Simulation summary

- Al2SrZn2 [#139]: DFT-PBEsol logarithmic mean energy of the phonons that couple 17.6 meV, product of λ and the phonons' mean square energy 147 meV²
- MoO3 [#176]: r2SCAN+rVV10 net magnetic moment 0.00 μB per atom
- GdOsH8 [I4mm], element: H: PET-OMat, harmonic, on a structure that the potential relaxed and DFT didn't lowest optical phonon at Γ (negative if imaginary) by a learned potential 65 cm⁻¹, highest phonon at Γ without the LO shift by a learned potential 2061 cm⁻¹, lowest phonon among the waves that double the cell (negative if imaginary) by a learned potential -188 cm⁻¹, top of the phonon spectrum by a learned potential 2061 cm⁻¹
- Cl4Cs2H2Sn [#12]: r2SCAN+rVV10 quadrupole splitting of ¹¹⁹Sn 4.34 mm/s
- BeCN2 [R3m]: DFT-HSE06 calculated least direct gap 2.69 eV
- Mo3B2 [P4/mbm]: anisotropic Eliashberg theory in PBEsol superconducting temperature by anisotropic Eliashberg theory 5.1 K
- C6ILi2 [#160]: r2SCANh volume 12.8 Å³ per atom
- ordered CrSeI0.5Cl0.5 [#25]: r2SCAN+rVV10 mean electron effective mass 0.60 electron masses
- AsGaIn2Te3 [#25]: DFT-HSE06 calculated band gap 0.36 eV
- BrCl3Pb [#11]: DFT-HSE06 calculated least direct gap 3.18 eV
- GaNaSSe [#46]: r2SCAN+rVV10 volume 21.2 Å³ per atom
- TaNiP [Pnma]: DFT-r2SCAN share of sunlight that a flat surface absorbs 46 %, plasmonic quality −ε1/ε2 at 633 nm 0.00, reflectance at 633 nm 49 %, transmittance of daylight through a film 10 nm thick 25 %, contrast of the reflectance between polarisations at 633 nm 2 points
- AlClSe [#14]: DFT-HSE06 calculated least direct gap 5.01 eV
- CuI [#164]: DFT-HSE06 calculated least direct gap 3.00 eV, density 5.20 g/cm³, energy above competing phases 8 meV/atom [measured: CuI (F-43m): band gap 2.95 eV; CuI (marshite, F-43m): density 5.63 g/cm³]
- LuNa3O5Ti [#12]: DD-r2SCANH with spin-orbit coupling calculated band gap 5.87 eV
- NaNbSTe [#186]: DFT-r2SCAN density 5.34 g/cm³, cohesive energy 4.23 eV/atom
- Cl2F2MgTl2 [#139]: DFT-r2SCAN electronic permittivity by r2SCAN 3.81
- Cs2Nb2OSe5 [#4], start: r²SCAN: GW (G₀W₀@r2SCAN) calculated band gap 1.98 eV
- NH2F7 [Cmm2]: DFT-HSE06 calculated least direct gap 6.43 eV
- Bi3KNi3Ti2 [#44], temperature: 300: Boltzmann equation in PET-OMat (on a structure that the potential relaxed and DFT didn't) mean lattice thermal conductivity at 300 K by the Boltzmann equation in a learned potential 1.40 W/(m K), lattice thermal conductivity in its best direction at 300 K by the Boltzmann equation in a learned potential 1.80 W/(m K), lattice thermal conductivity in its worst direction at 300 K by the Boltzmann equation in a learned potential 1.00 W/(m K), ratio of the best direction's lattice thermal conductivity to the worst's at 300 K by the Boltzmann equation in a learned potential 1.88, mean lattice thermal conductivity with one isotope of each element at 300 K by the Boltzmann equation in a learned potential 1.40 W/(m K), mean width of the phonons, as a share of their frequency, at 300 K by the Boltzmann equation in a learned potential 2.7 %
- ordered Zr0.5Ti0.5S3 [#6]: HSE06+D3 net magnetic moment 0.00 μB per atom
- K4Po3 [#166]: r2SCAN, of the electrons alone, at long wavelengths birefringence 0.787, refractive index 2.180
- CaNi2Si2 [I4/mmm]: r2SCAN, from the optical spectrum plasma energy of the free electrons 5.86 eV
- CaHMgN [#156]: DFT-r2SCAN formation energy -0.84 eV per atom
- B2RaRu2 [#139]: phonons alone in PBEsol, at 300 K mean free path of electrons at 300 K 3.2 nm
- Na3SbSe3 [P213]: DFT-r2SCAN mean electron effective mass 1.53 electron masses
- AgBaFS [#129]: r2SCAN+rVV10 net magnetic moment 0.00 μB per atom
- Ac2MgO6Sn [#148]: DFT-r2SCAN net magnetic moment 0.00 μB per atom
- CuGaO2 [#33]: DFT-HSE06 calculated band gap 1.56 eV [measured: band gap 1.47 eV (powder, diffuse reflectance absorption edge)]
- AgO6SbW [#46]: DFT-r2SCAN formation energy -1.64 eV per atom
- BaNb2O6 [P-31m], window: 700 1400: rev-vdW-DF2 highest vibration at Γ, without the longitudinal shift 727 cm⁻¹
- BiCd2HoO6 [#146]: DFT-r2SCAN (remark: 4f levels left out) calculated band gap 1.53 eV